Calculated properties

With GFN1-xTB (tight binding), we obtain for Ga₆AlN₇ in I4̄m2, #119 a cell volume per atom of 13 Å³/atom.
When unstrained BaS3 (P21212) is measured, the volume is 24.16 Å³/atom (diffraction). With DFT-r2SCAN, we obtain for BaS₃ in Aea2, #41 ([010] axis strained uniaxially by -1.2%) a cell volume per atom of 29 Å³/atom.